Simulation summary

* tetragonal niobium digermanide [I4/mmm]: optB88-vdW (remark: without LO-TO splitting) highest zone-center phonon 201 cm-1
* HfZrPtSe6 [P3m1], +1.12% shear strain between [11-20] and [1-100]: HSE06+D3(BJ) (remark: doubtful: the gap is so narrow that the bands may be crossed or inverted) calculated smallest direct gap 1.082 eV
* Ge5Si2C [Cmm2], at 4 GPa: PBEsol density of states within about 0.2 eV of the Fermi level 0.072 states/eV per atom
* orthorhombic TiAl2 [Cmmm], (100)-plane biaxial strain: -2%: r²SCAN volume 15.3 Å³/atom [experiment: unstrained TiAl2 (Cmmm): volume = 16.09 Å³/atom (diffraction)]
* tetragonal MgYIn2O [P4/mmm]: MACE-MPA-0 (machine-learned potential) highest zone-centre vibration of the computed cell 580.5 cm⁻¹
* Cd2Mg3S2Te3 [R3m], +1% biaxial strain in the (0001) plane: r²SCAN volume 30.4 Å³/atom
* KTiF2Cl2 [P4/mmm]: r²SCAN density of states within about 0.2 eV of the Fermi level 0.352 states/eV per atom, spin polarisation near the Fermi level 100 %, largest spin moment on one atom 0.768 μB
* h-magnesia: HSE06 calculated band gap 4.98 eV [experiment: MgO (Fm-3m): band gap = 7.7 eV (approximate)]
* Mn6Ga2SnSi3 [Cmmm]: r²SCAN (remark: doubtful: it relaxed to a cell whose proportions differ from the given one's by over 8%) bulk modulus 67 GPa
* orthorhombic Na2CdSiS2Se2 [Fmm2]: PET-OMAD-S (machine-learned potential) formation energy -0.79 eV/atom
* tetragonal CuAl2AsS2 [I-4m2]: N12 formation energy -0.56 eV/atom
* β-gallium(II) selenide [P6_3/mmc], uniaxial ε_[1-100] = +1.5%, ε⊥ = 0: HSE06+D3 calculated smallest direct gap 1.787 eV, energy relative to the unstrained cell 1.871 meV/atom, uniaxial stress, positive in tension 1.443 GPa [experiment: unstrained GaSe (P63/mmc): smallest direct gap = 1.97 eV (powder, diffuse reflectance)]